Relaxed structures from a DFT study of interstitial Fe in GaSb (F-43m)

They can include metastable forms and reference structures, such as a clean host or a free molecule. Learned potentials proposed many of the starting structures, and made any amorphous part.

A periodic cell (FeGa27Sb27, charge +2, atomic moments summing to 3.6 μB), relaxed in r2SCAN+rVV10 with forces of up to 0.12 eV/Å left:
55
Lattice="9.157 0 -9.157 0 9.157 -9.157 9.157 9.157 0" pbc="T T T"
Sb 10.739 10.717 -16.767
Sb 13.754 13.731 -16.81
Sb 16.804 16.764 -16.801
Sb 13.758 10.67 -13.766
Sb 16.792 13.725 -13.755
Sb 13.783 16.83 -13.824
Sb 10.699 7.622 -13.744
Sb 7.672 10.715 -13.701
Sb 10.717 13.759 -13.723
Ga 6.133 6.117 -12.229
Ga 9.177 9.134 -12.224
Ga 12.214 12.13 -12.226
Fe 12.297 15.371 -12.144
Sb 10.693 4.583 -10.701
Sb 7.632 7.641 -10.688
Sb 13.74 7.623 -10.705
Sb 4.592 10.686 -10.687
Sb 10.675 10.668 -10.68
Sb 16.789 10.688 -10.727
Sb 7.628 13.735 -10.684
Sb 13.758 13.657 -10.686
Sb 10.616 16.826 -10.661
Ga 9.18 6.113 -9.189
Ga 12.226 9.141 -9.184
Ga 6.121 9.172 -9.165
Ga 9.161 12.214 -9.174
Ga 9.11 0.122 -9.069
Ga 6.201 3.021 -9.082
Ga 3.057 6.116 -9.149
Sb 4.597 7.644 -7.654
Sb 10.674 7.655 -7.653
Sb 13.714 10.69 -7.652
Sb 7.661 4.632 -7.623
Sb 7.636 10.704 -7.649
Sb 10.683 13.727 -7.648
Ga 6.22 0.121 -6.182
Ga 12.228 6.125 -6.181
Ga 3.063 3.067 -6.105
Ga 9.152 3.063 -6.131
Ga 0.02 6.108 -6.104
Ga 6.093 6.112 -6.108
Ga 3.063 9.136 -6.109
Ga 9.152 9.174 -6.131
Ga 6.11 12.213 -6.121
Sb 4.583 4.582 -4.588
Sb 7.628 7.653 -4.613
Sb 10.679 10.682 -4.606
Ga 3.061 0.038 -3.065
Ga 0.02 3.065 -3.063
Ga 6.098 3.069 -3.061
Ga 3.062 6.097 -3.065
Ga 9.102 6.123 -3.059
Ga 6.102 9.143 -3.062
Ga 3.062 3.071 -0.026
Ga 6.102 6.114 -0.021

A periodic cell (FeGa27Sb27, charge +2, atomic moments summing to 2.3 μB), relaxed in r2SCAN+rVV10:
55
Lattice="9.157 0 -9.157 0 9.157 -9.157 9.157 9.157 0" pbc="T T T"
Sb 10.682 10.683 -16.795
Sb 13.765 13.726 -16.837
Sb 16.792 16.798 -16.794
Ga 12.208 9.18 -15.274
Ga 12.273 15.259 -15.238
Sb 16.838 13.729 -13.762
Sb 10.695 7.631 -13.74
Sb 7.643 10.7 -13.73
Sb 13.716 10.713 -13.715
Sb 10.683 13.71 -13.702
Fe 13.689 13.671 -13.668
Sb 13.743 16.873 -13.742
Ga 15.237 15.257 -12.273
Ga 9.123 9.125 -12.234
Ga 15.275 9.179 -12.205
Ga 12.098 12.138 -12.105
Sb 10.689 4.584 -10.69
Sb 7.607 7.583 -10.696
Sb 13.739 7.63 -10.696
Sb 4.588 10.693 -10.683
Sb 16.795 10.683 -10.683
Sb 7.646 13.725 -10.685
Sb 13.698 13.706 -10.684
Sb 10.682 16.804 -10.683
Sb 10.616 10.581 -10.619
Ga 9.158 0.012 -9.157
Ga 6.122 3.055 -9.164
Ga 12.193 3.05 -9.169
Ga 3.034 6.13 -9.163
Ga 9.157 6.099 -9.16
Ga 6.085 9.14 -9.179
Ga 12.232 9.125 -9.125
Ga 9.134 12.204 -9.133
Sb 7.628 4.581 -7.63
Sb 4.577 7.625 -7.63
Sb 10.694 7.581 -7.612
Sb 7.632 10.614 -7.634
Sb 13.728 10.697 -7.642
Sb 10.685 13.724 -7.646
Ga 6.139 0.054 -6.136
Ga 3.056 3.071 -6.106
Ga 9.165 3.058 -6.122
Ga 0.025 6.138 -6.139
Ga 6.105 6.115 -6.104
Ga 9.18 9.137 -6.087
Ga 6.154 12.221 -6.15
Sb 4.581 4.578 -4.582
Sb 7.629 7.626 -4.578
Sb 10.681 10.692 -4.59
Ga 6.107 3.073 -3.054
Ga 3.06 6.113 -3.059
Ga 3.031 0.046 -3.032
Ga 0.013 3.049 -3.036
Ga 9.162 6.131 -3.034
Ga 6.139 6.137 -0.025

A periodic cell (FeGa27Sb27, charge +4), relaxed in r2SCAN+rVV10 with forces of up to 0.19 eV/Å left:
55
Lattice="9.157 0 -9.157 0 9.157 -9.157 9.157 9.157 0" pbc="T T T"
Ga 15.287 15.285 -18.264
Ga 18.301 18.311 -18.302
Sb 10.659 10.659 -16.792
Sb 16.762 16.82 -16.762
Sb 13.678 13.726 -16.71
Ga 12.16 9.149 -15.288
Ga 18.274 15.294 -15.282
Fe 13.689 13.395 -13.753
Sb 10.745 13.724 -13.769
Sb 10.661 7.602 -13.719
Sb 13.724 10.632 -13.73
Sb 7.63 10.735 -13.717
Sb 16.716 13.732 -13.691
Sb 13.731 16.895 -13.72
Ga 9.124 3.062 -12.167
Ga 12.196 6.117 -12.195
Ga 6.091 6.225 -12.204
Ga 15.292 9.144 -12.156
Ga 9.134 9.18 -12.242
Ga 9.186 15.286 -12.166
Ga 12.154 12.163 -12.13
Sb 10.665 4.58 -10.67
Sb 13.721 7.596 -10.658
Sb 7.643 7.666 -10.654
Sb 4.572 10.729 -10.662
Sb 16.787 10.661 -10.657
Sb 7.633 13.738 -10.662
Sb 13.764 13.736 -10.729
Sb 10.686 16.819 -10.685
Sb 10.646 10.629 -10.649
Ga 6.123 3.062 -9.162
Ga 6.048 9.172 -9.164
Ga 12.171 15.295 -9.178
Ga 12.165 3.062 -9.128
Ga 9.147 6.119 -9.148
Ga 12.241 9.178 -9.136
Ga 9.147 12.233 -9.144
Sb 7.642 10.624 -7.65
Sb 7.627 4.581 -7.627
Sb 4.573 7.601 -7.629
Sb 10.651 7.664 -7.647
Sb 13.71 10.731 -7.63
Sb 10.659 13.743 -7.634
Ga 6.119 0.108 -6.117
Ga 3.035 3.113 -6.091
Ga 9.17 3.064 -6.126
Ga 6.101 6.117 -6.096
Ga 12.208 6.244 -6.085
Ga 9.165 9.179 -6.056
Ga 6.16 12.165 -6.144
Sb 4.568 4.588 -4.568
Sb 7.638 7.599 -4.577
Sb 10.66 10.729 -4.574
Ga 3.019 0.099 -3.018
Ga 6.093 3.109 -3.037

A periodic cell (FeGa27Sb27, charge +4, atomic moments summing to 3.6 μB), relaxed in r2SCAN+rVV10:
55
Lattice="9.157 0 -9.157 0 9.157 -9.157 9.157 9.157 0" pbc="T T T"
Sb 10.654 10.667 -16.794
Sb 13.731 13.728 -16.787
Sb 16.784 16.8 -16.769
Ga 9.169 6.151 -15.278
Ga 12.176 9.179 -15.281
Fe 13.55 13.543 -13.883
Sb 10.687 7.628 -13.724
Sb 7.625 10.703 -13.712
Sb 13.719 10.687 -13.734
Sb 10.661 13.73 -13.726
Sb 16.825 13.74 -13.718
Sb 13.741 16.846 -13.712
Ga 9.174 3.055 -12.174
Ga 12.21 6.132 -12.199
Ga 9.128 9.158 -12.229
Ga 15.274 9.186 -12.17
Ga 15.232 15.266 -12.215
Ga 12.152 12.206 -12.089
Sb 10.687 4.583 -10.674
Sb 7.617 7.618 -10.676
Sb 13.726 7.628 -10.674
Sb 4.578 10.701 -10.665
Sb 16.788 10.688 -10.665
Sb 7.627 13.734 -10.67
Sb 10.682 16.802 -10.665
Sb 10.629 10.628 -10.645
Sb 13.732 13.739 -10.626
Ga 9.135 6.102 -9.16
Ga 6.063 9.157 -9.165
Ga 18.292 9.169 -9.155
Ga 6.122 3.055 -9.122
Ga 12.176 3.055 -9.141
Ga 3.02 6.153 -9.128
Ga 15.285 6.151 -9.146
Ga 12.232 9.177 -9.137
Ga 9.146 12.243 -9.143
Sb 10.636 7.645 -7.657
Sb 7.645 10.627 -7.661
Sb 7.618 4.587 -7.607
Sb 4.573 7.624 -7.607
Sb 13.717 10.694 -7.61
Sb 10.675 13.728 -7.623
Ga 6.124 0.06 -6.112
Ga 3.045 3.096 -6.087
Ga 9.145 3.055 -6.121
Ga 6.093 6.132 -6.08
Ga 12.195 6.22 -6.106
Ga 9.155 9.175 -6.061
Ga 6.206 12.21 -6.137
Sb 4.571 4.576 -4.564
Sb 7.616 7.63 -4.565
Sb 10.683 10.687 -4.575
Ga 3.029 0.057 -3.012
Ga 6.095 3.095 -3.035
Ga 9.147 6.155 -3.007

A periodic cell (FeGa27Sb27, atomic moments summing to 2.2 μB), relaxed in r2SCAN+rVV10 with forces of up to 0.14 eV/Å left:
55
Lattice="9.157 0 -9.157 0 9.157 -9.157 9.157 9.157 0" pbc="T T T"
Sb 10.682 10.683 -16.789
Sb 13.746 13.738 -16.8
Sb 16.79 16.798 -16.79
Ga 9.165 12.207 -15.264
Ga 12.248 15.245 -15.228
Sb 10.682 7.626 -13.745
Sb 7.638 10.686 -13.734
Sb 13.745 10.668 -13.739
Sb 10.679 13.745 -13.724
Sb 16.79 13.738 -13.742
Fe 13.722 13.758 -13.71
Sb 13.734 16.83 -13.734
Ga 9.153 9.143 -12.215
Ga 12.219 12.209 -12.209
Ga 15.216 15.241 -12.244
Ga 9.162 15.269 -12.194
Sb 10.683 4.575 -10.687
Sb 7.61 7.601 -10.709
Sb 13.744 7.625 -10.683
Sb 4.584 10.684 -10.68
Sb 10.691 10.673 -10.692
Sb 16.789 10.682 -10.68
Sb 7.636 13.733 -10.682
Sb 13.725 13.746 -10.661
Sb 10.681 16.8 -10.68
Ga 9.157 0.004 -9.156
Ga 9.157 6.106 -9.159
Ga 6.104 9.14 -9.166
Ga 12.214 9.143 -9.155
Ga 9.162 12.204 -9.162
Ga 15.266 12.202 -9.158
Ga 6.122 15.266 -9.155
Ga 12.187 15.269 -9.153
Sb 7.631 4.576 -7.63
Sb 4.574 7.627 -7.632
Sb 10.705 7.604 -7.613
Sb 7.631 10.67 -7.636
Sb 13.73 10.684 -7.635
Sb 10.676 13.732 -7.63
Ga 6.115 0.016 -6.117
Ga 3.051 3.055 -6.105
Ga 6.104 6.104 -6.104
Ga 9.163 9.142 -6.105
Ga 3.045 9.157 -6.114
Ga 6.106 12.204 -6.109
Ga 9.148 15.264 -6.117
Sb 4.579 4.577 -4.579
Sb 7.634 7.625 -4.575
Sb 10.676 10.686 -4.585
Ga 6.107 3.054 -3.053
Ga 3.053 6.105 -3.054
Ga 9.151 12.203 -3.05
Ga 3.038 0.019 -3.042
Ga 6.118 9.154 -3.044
Ga 3.048 3.045 -0.001

A periodic cell (FeGa27Sb27, atomic moments summing to 3.4 μB), relaxed in r2SCAN+rVV10:
55
Lattice="9.157 0 -9.157 0 9.157 -9.157 9.157 9.157 0" pbc="T T T"
Sb 10.681 10.708 -16.791
Sb 13.783 13.721 -16.817
Sb 16.8 16.808 -16.788
Ga 12.223 9.211 -15.249
Ga 12.261 15.212 -15.22
Sb 16.825 13.72 -13.779
Sb 10.697 7.66 -13.737
Sb 7.635 10.689 -13.726
Sb 13.737 10.796 -13.734
Fe 13.721 13.636 -13.742
Sb 10.657 13.724 -13.697
Sb 13.73 16.857 -13.742
Ga 15.186 15.188 -12.282
Ga 12.213 6.118 -12.211
Ga 9.114 9.109 -12.212
Ga 15.257 9.213 -12.216
Ga 12.097 12.156 -12.106
Sb 10.687 4.593 -10.687
Sb 7.575 7.554 -10.737
Sb 13.74 7.659 -10.696
Sb 4.591 10.689 -10.677
Sb 16.796 10.708 -10.676
Sb 7.637 13.738 -10.679
Sb 10.684 16.808 -10.673
Sb 10.612 10.59 -10.617
Sb 13.684 13.716 -10.649
Ga 9.161 0.021 -9.154
Ga 9.15 6.109 -9.165
Ga 6.106 9.114 -9.194
Ga 9.158 12.201 -9.154
Ga 6.105 3.054 -9.148
Ga 3.037 6.13 -9.132
Ga 12.213 9.119 -9.121
Sb 7.701 10.591 -7.692
Sb 7.626 4.593 -7.629
Sb 10.716 7.572 -7.601
Sb 4.579 7.66 -7.617
Sb 13.728 10.686 -7.634
Sb 10.68 13.736 -7.633
Ga 6.211 12.161 -6.209
Ga 6.122 0.029 -6.12
Ga 3.056 3.057 -6.103
Ga 9.148 3.056 -6.108
Ga 0.024 6.129 -6.118
Ga 6.104 6.118 -6.101
Ga 9.198 9.115 -6.1
Sb 4.579 4.587 -4.579
Sb 7.621 7.657 -4.574
Sb 10.683 10.687 -4.586
Ga 0.013 3.053 -3.052
Ga 6.106 3.06 -3.051
Ga 3.039 0.03 -3.035
Ga 9.146 6.136 -3.031
Ga 3.051 3.057 -0.008
Ga 6.129 6.138 -0.016

A periodic cell (FeGa27Sb27, charge -2), relaxed in r2SCAN+rVV10 with forces of up to 0.18 eV/Å left:
55
Lattice="9.157 0 -9.157 0 9.157 -9.157 9.157 9.157 0" pbc="T T T"
Sb 13.826 13.553 -16.988
Sb 10.631 10.786 -16.674
Sb 16.527 16.772 -16.569
Ga 12.351 15.08 -15.49
Ga 5.817 9.155 -14.97
Ga 9.259 12.438 -15.043
Sb 13.828 10.511 -13.887
Sb 16.983 13.564 -13.89
Sb 10.681 7.622 -13.759
Sb 7.626 10.727 -13.746
Sb 11 13.944 -13.567
Sb 13.619 16.417 -13.597
Ga 12.322 12.016 -12.374
Ga 15.544 15.095 -12.378
Ga 9.149 9.174 -12.229
Ga 6.17 12.251 -12.164
Ga 12.072 18.112 -12.112
Ga 9.467 15.505 -11.918
Fe 11.845 15.717 -11.789
Sb 13.617 13.907 -11.071
Sb 4.587 10.588 -10.812
Sb 10.694 4.551 -10.698
Sb 7.66 7.572 -10.744
Sb 13.742 7.63 -10.687
Sb 10.733 10.679 -10.736
Sb 16.594 10.842 -10.692
Sb 7.761 13.824 -10.712
Sb 10.514 17.337 -10.168
Ga 12.017 15.329 -9.395
Ga 3.032 12.049 -9.267
Ga 6.066 9.067 -9.226
Ga 9.183 12.185 -9.195
Ga 15.028 12.472 -9.222
Ga 6.151 15.234 -9.208
Ga 9.161 6.083 -9.144
Ga 12.218 9.173 -9.144
Ga 8.663 0.311 -8.791
Sb 4.544 7.499 -7.733
Sb 7.696 10.547 -7.728
Sb 10.715 13.76 -7.722
Sb 7.634 4.564 -7.611
Sb 10.749 7.578 -7.638
Sb 13.73 10.728 -7.617
Ga 3.043 9.062 -6.231
Ga 6.185 12.094 -6.215
Ga 9.203 15.266 -6.2
Ga 6.155 6.152 -6.091
Ga 9.204 9.093 -6.086
Ga 12.18 12.233 -6.11
Sb 4.613 4.578 -4.588
Sb 10.763 10.595 -4.567
Sb 7.764 7.555 -4.49
Ga 3.07 6.088 -3.073
Ga 6.167 9.092 -3.079
Ga 9.229 12.1 -3.046

A periodic cell (FeGa27Sb27, charge -2, atomic moments summing to 2 μB), relaxed in r2SCAN+rVV10 with forces of up to 0.21 eV/Å left:
55
Lattice="9.157 0 -9.157 0 9.157 -9.157 9.157 9.157 0" pbc="T T T"
Sb 13.868 13.752 -17.053
Sb 10.735 10.726 -16.805
Sb 16.844 16.794 -16.846
Ga 9.176 12.211 -15.272
Ga 12.274 9.22 -15.249
Ga 12.512 15.002 -15.17
Ga 14.653 13.03 -14.668
Sb 17.048 13.71 -13.885
Sb 10.728 7.666 -13.769
Sb 7.668 10.663 -13.755
Sb 13.787 16.882 -13.782
Sb 13.687 10.775 -13.682
Sb 10.585 13.705 -13.631
Fe 13.078 13.787 -13.084
Ga 15.171 14.981 -12.517
Ga 9.056 9.005 -12.21
Ga 6.133 12.19 -12.225
Ga 11.986 11.939 -11.993
Sb 7.472 7.431 -10.8
Sb 10.7 4.585 -10.706
Sb 13.769 7.674 -10.743
Sb 4.656 10.625 -10.686
Sb 16.812 10.726 -10.735
Sb 7.722 13.717 -10.742
Sb 10.721 16.829 -10.714
Sb 13.624 13.693 -10.584
Sb 10.509 10.464 -10.523
Ga 9.174 6.162 -9.183
Ga 6.3 9.154 -9.152
Ga 15.274 12.21 -9.177
Ga 3.087 6.187 -9.122
Ga 12.205 9.013 -9.071
Ga 9.063 12.127 -9.052
Sb 7.651 4.589 -7.654
Sb 13.754 10.661 -7.677
Sb 10.745 13.718 -7.716
Sb 4.641 7.713 -7.64
Sb 10.789 7.441 -7.492
Sb 7.475 10.793 -7.457
Ga 9.167 9.152 -6.292
Ga 6.156 0.02 -6.159
Ga 0.158 6.133 -6.212
Ga 6.125 6.124 -6.12
Ga 12.232 12.187 -6.132
Sb 10.702 10.619 -4.651
Sb 4.608 4.567 -4.608
Sb 7.648 7.711 -4.64
Ga 3.106 0.034 -3.093
Ga 0.095 3.02 -3.114
Ga 3.081 6.099 -3.081
Ga 9.128 6.193 -3.078
Ga 6.105 9.223 -3.119
Ga 6.216 6.146 -0.173
Ga 3.11 3.031 -0.083
Ga 0.039 0.054 -0.034

A periodic cell (FeGa27Sb27, charge -4), relaxed in r2SCAN+rVV10:
55
Lattice="9.157 0 -9.157 0 9.157 -9.157 9.157 9.157 0" pbc="T T T"
Sb 13.907 13.794 -17.022
Sb 16.869 16.856 -16.873
Sb 10.746 10.783 -16.806
Ga 12.784 14.809 -14.871
Ga 14.802 12.706 -14.783
Sb 17.03 13.794 -13.883
Sb 10.752 7.722 -13.79
Sb 7.707 10.721 -13.759
Sb 13.82 17.021 -13.847
Sb 10.693 13.72 -13.636
Sb 13.558 10.752 -13.537
Fe 13.159 13.239 -13.135
Ga 14.878 14.839 -12.761
Ga 9.018 8.983 -12.221
Ga 6.128 12.202 -12.226
Ga 11.793 11.996 -11.788
Sb 7.378 7.358 -10.914
Sb 13.792 7.734 -10.772
Sb 10.702 4.656 -10.696
Sb 4.641 10.655 -10.672
Sb 16.823 10.785 -10.739
Sb 7.701 13.742 -10.728
Sb 13.652 13.717 -10.672
Sb 10.738 16.833 -10.731
Sb 10.383 10.405 -10.406
Ga 6.105 3.138 -9.206
Ga 3.081 6.121 -9.177
Ga 9.155 6.288 -9.169
Ga 6.277 9.081 -9.19
Ga 12.204 8.991 -9.049
Ga 8.956 12.141 -8.974
Sb 4.601 7.666 -7.659
Sb 13.749 10.716 -7.725
Sb 10.71 13.728 -7.711
Sb 7.659 4.617 -7.648
Sb 10.909 7.362 -7.407
Sb 7.408 10.71 -7.394
Ga 9.197 9.072 -6.302
Ga 6.198 0.142 -6.213
Ga 0.161 6.185 -6.21
Ga 9.221 3.144 -6.091
Ga 6.121 6.125 -6.116
Ga 3.154 9.267 -6.124
Ga 12.221 12.196 -6.139
Sb 10.671 10.648 -4.652
Sb 4.589 4.576 -4.601
Sb 7.675 7.67 -4.612
Ga 6.153 9.268 -3.153
Ga 3.1 0.076 -3.106
Ga 0.095 3.103 -3.116
Ga 3.083 6.148 -3.084
Ga 9.188 6.134 -3.083
Ga 6.203 6.198 -0.174
Ga 0.079 0.101 -0.068
Ga 3.118 3.114 -0.072

A periodic cell (FeGa27Sb27, charge -3, atomic moments summing to 1.2 μB), relaxed in r2SCAN+rVV10 with forces of up to 0.19 eV/Å left:
55
Lattice="9.157 0 -9.157 0 9.157 -9.157 9.157 9.157 0" pbc="T T T"
Sb 13.887 13.806 -17.043
Sb 16.87 16.849 -16.871
Sb 10.745 10.766 -16.819
Ga 12.284 9.257 -15.27
Ga 12.76 14.874 -14.916
Ga 14.846 12.755 -14.832
Sb 17.052 13.796 -13.865
Sb 10.739 7.709 -13.77
Sb 7.707 10.73 -13.759
Sb 13.831 17.035 -13.841
Sb 10.7 13.654 -13.606
Sb 13.542 10.761 -13.525
Fe 13.205 13.28 -13.205
Ga 14.91 14.875 -12.746
Ga 8.996 8.979 -12.226
Ga 11.787 11.938 -11.816
Sb 7.376 7.361 -10.877
Sb 10.702 4.647 -10.691
Sb 13.769 7.721 -10.747
Sb 4.652 10.672 -10.68
Sb 16.837 10.766 -10.742
Sb 13.593 13.625 -10.691
Sb 7.719 13.742 -10.724
Sb 10.748 16.834 -10.744
Sb 10.37 10.372 -10.393
Ga 6.13 3.122 -9.214
Ga 3.092 6.124 -9.192
Ga 9.161 6.27 -9.172
Ga 6.256 9.098 -9.182
Ga 12.208 8.994 -9.014
Ga 8.958 12.145 -8.964
Sb 7.654 4.627 -7.652
Sb 4.598 7.671 -7.652
Sb 13.757 10.727 -7.72
Sb 10.718 13.732 -7.72
Sb 10.864 7.373 -7.4
Sb 7.393 10.717 -7.386
Ga 9.185 9.098 -6.262
Ga 6.212 0.147 -6.218
Ga 0.169 6.187 -6.215
Ga 9.216 3.128 -6.121
Ga 6.12 6.134 -6.117
Ga 12.23 12.216 -6.141
Sb 10.688 10.662 -4.654
Sb 4.595 4.59 -4.601
Sb 7.66 7.674 -4.601
Ga 3.107 0.091 -3.103
Ga 0.105 3.089 -3.107
Ga 6.136 3.066 -3.069
Ga 3.079 6.139 -3.077
Ga 9.197 6.136 -3.092
Ga 6.132 9.257 -3.124
Ga 6.215 6.2 -0.178
Ga 0.08 0.077 -0.07
Ga 3.113 3.098 -0.076

A periodic cell (FeGa27Sb27, charge -1, atomic moments summing to 1.5 μB), relaxed in r2SCAN+rVV10 with forces of up to 0.12 eV/Å left:
55
Lattice="9.157 0 -9.157 0 9.157 -9.157 9.157 9.157 0" pbc="T T T"
Sb 13.848 13.603 -16.963
Sb 10.659 10.797 -16.673
Sb 16.585 16.795 -16.614
Ga 12.361 15.132 -15.472
Ga 9.212 12.395 -15.097
Sb 16.936 13.607 -13.867
Sb 10.694 7.615 -13.762
Sb 13.822 10.534 -13.844
Sb 7.639 10.724 -13.72
Sb 10.975 13.848 -13.665
Sb 13.684 16.544 -13.678
Ga 15.489 15.137 -12.364
Ga 12.328 12.038 -12.32
Ga 9.171 9.152 -12.231
Ga 6.127 12.216 -12.165
Ga 12.016 18.155 -12.135
Ga 9.412 15.432 -11.991
Fe 11.84 15.679 -11.803
Sb 13.696 13.842 -10.957
Sb 4.542 10.577 -10.786
Sb 10.699 4.556 -10.7
Sb 7.66 7.585 -10.74
Sb 13.751 7.619 -10.695
Sb 10.732 10.666 -10.726
Sb 16.64 10.826 -10.684
Sb 7.737 13.776 -10.729
Sb 10.443 17.231 -10.228
Ga 12.015 15.298 -9.301
Ga 5.948 3.24 -9.172
Ga 9.173 6.087 -9.164
Ga 6.07 9.08 -9.228
Ga 12.231 9.153 -9.155
Ga 3.048 12.103 -9.234
Ga 9.175 12.173 -9.195
Ga 6.177 15.248 -9.219
Ga 8.747 0.32 -8.805
Sb 4.541 7.53 -7.729
Sb 7.679 10.561 -7.717
Sb 10.681 13.735 -7.684
Sb 7.633 4.596 -7.612
Sb 10.736 7.588 -7.644
Sb 13.716 10.722 -7.618
Ga 3.047 9.081 -6.202
Ga 6.175 12.105 -6.193
Ga 9.186 15.271 -6.176
Ga 6.13 6.151 -6.094
Ga 9.187 9.091 -6.095
Ga 12.183 12.228 -6.101
Ga 5.917 0.031 -5.906
Sb 4.616 4.568 -4.593
Sb 10.717 10.625 -4.583
Sb 7.739 7.557 -4.505
Ga 3.076 6.081 -3.077
Ga 6.173 9.098 -3.058
Ga 9.208 12.141 -3.054

A periodic cell (FeGa27Sb27, charge -1, atomic moments summing to 2.8 μB), relaxed in r2SCAN+rVV10 with forces of up to 0.16 eV/Å left:
55
Lattice="9.157 0 -9.157 0 9.157 -9.157 9.157 9.157 0" pbc="T T T"
Sb 10.686 10.701 -16.786
Sb 13.754 13.738 -16.802
Sb 16.8 16.798 -16.784
Ga 12.209 9.171 -15.263
Ga 9.155 12.211 -15.254
Ga 12.243 15.223 -15.232
Sb 16.8 13.734 -13.75
Sb 10.682 7.641 -13.741
Sb 7.636 10.673 -13.729
Sb 13.741 10.702 -13.736
Sb 10.672 13.743 -13.717
Fe 13.711 13.755 -13.725
Sb 13.731 16.814 -13.737
Ga 15.198 15.201 -12.265
Ga 12.209 6.112 -12.214
Ga 9.145 9.133 -12.195
Ga 15.272 9.177 -12.202
Ga 6.106 12.204 -12.21
Ga 12.207 12.206 -12.206
Ga 9.16 15.276 -12.191
Sb 10.685 4.583 -10.685
Sb 7.586 7.575 -10.732
Sb 13.745 7.637 -10.685
Sb 4.588 10.673 -10.678
Sb 10.674 10.672 -10.674
Sb 16.798 10.699 -10.675
Sb 7.636 13.733 -10.681
Sb 13.715 13.742 -10.659
Sb 10.686 16.8 -10.671
Ga 9.161 0.014 -9.152
Ga 9.153 6.116 -9.163
Ga 6.125 9.134 -9.171
Ga 12.198 9.14 -9.154
Ga 9.161 12.194 -9.16
Ga 15.253 12.208 -9.156
Ga 6.125 15.274 -9.156
Ga 3.038 6.109 -9.144
Sb 7.632 4.583 -7.63
Sb 4.579 7.645 -7.631
Sb 10.715 7.597 -7.604
Sb 7.651 10.672 -7.643
Sb 13.732 10.673 -7.635
Sb 10.681 13.734 -7.629
Ga 6.107 0.007 -6.111
Ga 6.103 6.112 -6.105
Ga 9.165 9.136 -6.121
Ga 6.107 12.203 -6.115
Ga 12.209 12.203 -6.107
Ga 9.16 15.258 -6.113
Sb 4.579 4.576 -4.58
Sb 7.632 7.638 -4.571
Sb 10.681 10.673 -4.585
Ga 3.045 0.009 -3.05
Ga 9.16 12.207 -3.065
Ga 3.059 3.052 -0.006

A periodic cell (FeGa27Sb27, charge +1, atomic moments summing to 2.9 μB), relaxed in r2SCAN+rVV10 with forces of up to 0.14 eV/Å left:
55
Lattice="9.157 0 -9.157 0 9.157 -9.157 9.157 9.157 0" pbc="T T T"
Sb 10.734 10.725 -16.765
Sb 13.758 13.727 -16.809
Sb 16.797 16.798 -16.795
Sb 13.755 10.667 -13.761
Sb 16.8 13.724 -13.763
Sb 13.828 16.839 -13.839
Sb 10.695 7.621 -13.749
Sb 7.679 10.727 -13.707
Sb 10.726 13.767 -13.713
Ga 15.29 15.274 -12.259
Ga 9.174 9.135 -12.222
Ga 12.223 12.144 -12.217
Fe 12.28 15.39 -12.161
Ga 12.217 18.28 -12.226
Sb 10.693 4.58 -10.699
Sb 7.632 7.633 -10.694
Sb 13.743 7.624 -10.701
Sb 4.582 10.666 -10.706
Sb 10.68 10.668 -10.684
Sb 16.775 10.712 -10.72
Sb 7.629 13.732 -10.682
Sb 13.75 13.714 -10.699
Sb 10.6 16.844 -10.616
Ga 9.174 6.108 -9.18
Ga 12.225 9.14 -9.175
Ga 6.112 9.158 -9.173
Ga 9.159 12.201 -9.169
Ga 12.179 15.277 -9.16
Ga 9.105 0.133 -9.081
Ga 6.154 3.055 -9.122
Sb 4.587 7.631 -7.657
Sb 13.716 10.709 -7.662
Sb 7.653 4.614 -7.629
Sb 10.682 7.641 -7.644
Sb 7.634 10.683 -7.647
Sb 10.679 13.725 -7.647
Ga 6.199 0.135 -6.175
Ga 12.254 6.128 -6.155
Ga 3.053 3.058 -6.105
Ga 9.172 3.078 -6.115
Ga 0.011 6.106 -6.119
Ga 6.099 6.109 -6.112
Ga 3.065 9.134 -6.115
Ga 9.162 9.165 -6.121
Ga 6.115 12.201 -6.121
Sb 4.582 4.581 -4.591
Sb 7.639 7.64 -4.603
Sb 10.694 10.667 -4.59
Ga 0.022 3.055 -3.07
Ga 6.097 3.062 -3.058
Ga 3.062 6.098 -3.065
Ga 6.112 9.142 -3.062
Ga 9.13 6.128 -3.032
Ga 3.073 3.059 -0.03
Ga 6.114 6.117 -0.01

A periodic cell (FeGa27Sb27, charge +1, atomic moments summing to 4.1 μB), relaxed in r2SCAN+rVV10 with forces of up to 0.12 eV/Å left:
55
Lattice="9.157 0 -9.157 0 9.157 -9.157 9.157 9.157 0" pbc="T T T"
Sb 10.719 10.716 -16.775
Sb 13.759 13.728 -16.819
Sb 16.797 16.787 -16.8
Sb 13.755 10.672 -13.764
Sb 16.801 13.727 -13.761
Sb 13.79 16.825 -13.821
Sb 10.696 7.633 -13.744
Sb 7.668 10.718 -13.721
Sb 10.725 13.774 -13.719
Ga 6.135 6.114 -12.231
Ga 9.168 9.148 -12.226
Ga 12.217 12.144 -12.224
Fe 12.288 15.38 -12.155
Ga 12.222 18.304 -12.222
Sb 10.698 4.579 -10.699
Sb 7.637 7.636 -10.693
Sb 13.741 7.634 -10.699
Sb 4.588 10.672 -10.7
Sb 10.677 10.674 -10.685
Sb 16.786 10.699 -10.714
Sb 7.622 13.735 -10.684
Sb 13.757 13.684 -10.684
Sb 10.62 16.825 -10.656
Ga 9.177 6.107 -9.181
Ga 6.118 9.16 -9.168
Ga 12.225 9.156 -9.178
Ga 9.156 12.21 -9.172
Ga 9.095 0.104 -9.078
Ga 6.176 3.036 -9.106
Ga 3.051 6.117 -9.149
Sb 10.686 7.652 -7.656
Sb 13.725 10.699 -7.653
Sb 7.66 4.623 -7.623
Sb 4.59 7.639 -7.648
Sb 7.638 10.687 -7.644
Sb 10.677 13.729 -7.641
Ga 6.211 0.107 -6.187
Ga 12.232 6.117 -6.178
Ga 3.062 3.06 -6.107
Ga 9.178 3.08 -6.109
Ga 0.014 6.119 -6.11
Ga 6.101 6.11 -6.109
Ga 3.058 9.149 -6.118
Ga 9.161 9.162 -6.122
Ga 6.113 12.208 -6.123
Sb 4.582 4.582 -4.585
Sb 7.626 7.654 -4.599
Sb 10.691 10.675 -4.593
Ga 0.019 3.057 -3.062
Ga 6.103 3.056 -3.064
Ga 3.062 6.106 -3.063
Ga 9.108 6.118 -3.058
Ga 6.105 9.157 -3.059
Ga 3.066 3.051 -0.025
Ga 6.108 6.117 -0.017
